First-principles data

* BeCoAlO4 (space group P4122, tetragonal): r²SCAN, Reuss's bound at 300 K Reuss bulk modulus K_R at 300 K (r2SCAN) 226.5 GPa
* TaW2Pd (space group P4/nmm, tetragonal): r²SCAN, Reuss's bound at 300 K Reuss bulk modulus K_R at 300 K (r2SCAN) 254.9 GPa
* manganese dioxide (space group Pbca, orthorhombic): r²SCAN, Reuss's bound at 300 K Reuss bulk modulus K_R at 300 K (r2SCAN) 208.8 GPa; vs observed: MnO2 (pyrolusite, P42/mnm): bulk modulus = 260 GPa (isothermal)
* iron vanadate (space group P-43m, cubic): r²SCAN, Reuss's bound at 300 K Reuss bulk modulus K_R at 300 K (r2SCAN) 174.7 GPa; vs observed: FeVO4 (P2/c): bulk modulus = 174 GPa (high-pressure powder XRD)
* Cs4In3AlSi2P8 (space group P21212): r²SCAN+rVV10, Reuss's bound at 300 K Reuss bulk modulus K_R at 300 K (r2SCAN) 30.2 GPa
* Y3ReO7 (space group C2221, orthorhombic): r²SCAN, Reuss's bound at 300 K Reuss bulk modulus K_R at 300 K (r2SCAN) 147.1 GPa
* Ba24Zr3RuO31S (space group P4mm): r²SCAN, Reuss's bound at 300 K Reuss bulk modulus K_R at 300 K (r2SCAN) 71.1 GPa